PET-OMAD-S (machine-learned potential) gives TiNi2Sn (Fm-3m) (at 4 GPa) (remark: without LO-TO splitting) a highest phonon wavenumber at q = 0 (without LO–TO splitting) of 222 cm⁻¹.
PBEsol gives GeSnC$_2$ (No. 115) (remark: without LO-TO splitting) a highest phonon wavenumber at q = 0 (without LO–TO splitting) of 683 cm⁻¹.
PBEsol gives Al$_2$CuIr (No. 123) (remark: without LO-TO splitting) a highest phonon wavenumber at q = 0 (without LO–TO splitting) of 398 cm⁻¹.
PBEsol gives ZrVCSi (No. 123) (remark: without LO-TO splitting) a highest phonon wavenumber at q = 0 (without LO–TO splitting) of 491 cm⁻¹.
PET-OMAD-S (machine-learned potential) gives ZrHfC (No. 160) (remark: without LO-TO splitting) a highest phonon wavenumber at q = 0 (without LO–TO splitting) of 601 cm⁻¹.
PET-OMAD-S (machine-learned potential) predicts that NaCl-type yttrium monoselenide (remark: without LO-TO splitting) has a highest phonon wavenumber at q = 0 (without LO–TO splitting) of 208 cm⁻¹.
PBEsol gives hexagonal diamond silicon (No. 194) (remark: without LO-TO splitting) a highest phonon wavenumber at q = 0 (without LO–TO splitting) of 503 cm⁻¹. Experimentally, it has a highest zone-centre phonon of 516 cm⁻¹ (4-layer polytype, powder, Raman at room temperature).
PBEsol gives HgBaO$_2$ (No. 166) (remark: without LO-TO splitting) a highest phonon wavenumber at q = 0 (without LO–TO splitting) of 642 cm⁻¹.
PBEsol predicts that A15 Ti3Ir (Pm-3n) (remark: without LO-TO splitting) has a highest phonon wavenumber at q = 0 (without LO–TO splitting) of 324 cm⁻¹.
PBEsol predicts that wurtzite ZnS (P63mc) (+1.5% biaxial strain in the (0001) plane) (remark: without LO-TO splitting) has a highest phonon wavenumber at q = 0 (without LO–TO splitting) of 334 cm⁻¹. Experimentally, unstrained ZnS (F-43m) has a highest zone-centre phonon of 277 cm⁻¹ (Raman scattering at room temperature).
EAM (force field) gives L11 CuPt (+4.5% strain along the [0001] axis, no transverse cell relaxation) (remark: without LO-TO splitting) a highest phonon wavenumber at q = 0 (without LO–TO splitting) of 210 cm⁻¹.
PBEsol predicts that rock-salt cadmium oxide ((111) biaxial strain, ε = +1.5%) (remark: without LO-TO splitting) has a highest phonon wavenumber at q = 0 (without LO–TO splitting) of 244 cm⁻¹. Measurements on unstrained CdO (rocksalt, Fm-3m) find a highest zone-centre phonon of 262 cm⁻¹ (infrared measurements).
PBE gives hexagonal tantalum diboride (remark: without LO-TO splitting) a highest phonon wavenumber at q = 0 (without LO–TO splitting) of 791 cm⁻¹.
SevenNet-0 (machine-learned potential) predicts that Cu$_2$NbTi (No. 187) (remark: without LO-TO splitting) has a highest phonon wavenumber at q = 0 (without LO–TO splitting) of 230 cm⁻¹.
PET-OMat-S (machine-learned potential) gives fluorite-type niobium dihydride (No. 225) (uniaxially strained by -2.4% along [001]) (remark: without LO-TO splitting) a highest phonon wavenumber at q = 0 (without LO–TO splitting) of 1297 cm⁻¹.
PBE+D3 gives indium (No. 64) (remark: without LO-TO splitting) a highest phonon wavenumber at q = 0 (without LO–TO splitting) of 151 cm⁻¹.
PBE predicts that rock-salt scandium arsenide (remark: without LO-TO splitting) has a highest phonon wavenumber at q = 0 (without LO–TO splitting) of 230 cm⁻¹.
PET-MAD-S 1.6 (machine-learned potential) predicts that Mo2GeSi3 (P4mm) (remark: without LO-TO splitting) has a highest phonon wavenumber at q = 0 (without LO–TO splitting) of 431 cm⁻¹.
LDA gives AlBNAs (No. 160) (remark: without LO-TO splitting) a highest phonon wavenumber at q = 0 (without LO–TO splitting) of 881 cm⁻¹.
PET-OMat-S (machine-learned potential) predicts that Zn$_2$CdSSe$_2$ (No. 119) (remark: without LO-TO splitting) has a highest phonon wavenumber at q = 0 (without LO–TO splitting) of 270 cm⁻¹.
r2SCAN gives TaHf$_2$C$_2$N (No. 164) (remark: without LO-TO splitting) a highest phonon wavenumber at q = 0 (without LO–TO splitting) of 640 cm⁻¹.
r2SCAN predicts that B1 zirconium carbide ((001) biaxial strain, ε = -1.5%) (remark: without LO-TO splitting) has a highest phonon wavenumber at q = 0 (without LO–TO splitting) of 447 cm⁻¹. In experiments on unstrained ZrC (Fm-3m), the zone-centre TO phonon is 13 THz (zone-centre optical mode, TO and LO not distinguished).
PET-OMAD-S (machine-learned potential) predicts that ZnHgSSe (No. 160) (remark: without LO-TO splitting) has a highest phonon wavenumber at q = 0 (without LO–TO splitting) of 270 cm⁻¹.
r2SCAN gives fluorite-type CoSi2 (Fm-3m) (remark: without LO-TO splitting) a highest phonon wavenumber at q = 0 (without LO–TO splitting) of 348 cm⁻¹.